First-principles data

According to r²SCAN, tetragonal Hf4 In1 N4 [I4/m] has a lowest q = 0 optical phonon frequency ν_opt (minus sign if imaginary) of 34.52 1/cm.
According to PBEsol, cubic Al2 Co1 [Fm3̄m] has a near-Fermi-level density of states (DOS, window half-width ≈ 0.4 eV) of 0.595 states/eV per atom, a G_Hill of 50.40 GPa, a polycrystalline Young's modulus (Hill) of 133.3 GPa, a c11 of 202.8 GPa, a c12 of 86.65 GPa and a c44 of 45.86 GPa.
At the PBEsol level, tetragonal Be1 Bi4 Cd1 Pb2 [I4̄] shows a B0 of 38 GPa.
According to PBEsol, cubic In1 Ir2 Zr1 [Fm3̄m] has a heat of formation of -0.53 eV per atom.
According to LDA, trigonal Ba1 O6 Te1 W1 [P3] (remark: doubtful) has a reciprocal of the direction-averaged inverse hole effective mass of 2.974 mₑ.
According to ωB97X, trigonal O2 Se1 Y2 [P3̄m1] (-1% axial strain in the [112̄0] direction) has a calculated Eg^dir of 7.843 eV.
At the GAM level, 3R-NbS₂ [R3m] (+4.5% shear deformation between [112̄0] and [0001]) shows a near-Fermi-level density of states (DOS, window half-width ≈ 0.2 eV) of 0.969 states/eV per atom and an average Fermi velocity of 2.094 10⁵ m/s.
According to TASK, orthorhombic Ni1 Pt1 Si2 Ti2 [Pmn2₁] (remark: doubtful: the average over energy may be far from the value at the Fermi level itself, and can even change the other way) has a near-Fermi-level density of states (DOS, window half-width ≈ 0.4 eV) of 0.369 states/eV per atom.
According to PET-MAD-S 1.6 (machine-learned potential), tetragonal As1 Ga2 In1 Sb2 [I4̄m2] has a G_Hill of 27.71 GPa, a polycrystalline Young's modulus (Hill) of 70.14 GPa, a c11 of 91.53 GPa, a c12 of 20.44 GPa, a c13 of 37.23 GPa and a c33 of 76.26 GPa.
According to PBEsol, tetragonal Ge2 Hf1 O4 [P4₂/mbc] (remark: doubtful) has a reciprocal of the direction-averaged inverse hole effective mass of 1.411 mₑ.
At the PET-OMAD-S (machine-learned potential) level, monoclinic Cd5 S3 Se1 Te2 Zn1 [Cm] shows a lowest q = 0 optical phonon frequency ν_opt (minus sign if imaginary) of 25.15 1/cm.
According to PBEsol, tetragonal In1 Li1 S2 [I4₁/amd] has a lowest q = 0 optical phonon frequency ν_opt (minus sign if imaginary) of 61.52 1/cm, a direction-averaged optical dielectric constant of 7.943 and a zero-frequency electronic refractive index (directional average) of 2.818. Experiment gives In1 Li1 S2 (Pna21) a refractive index of 2.0566 (at 10600 nm, middle principal value, 293 K).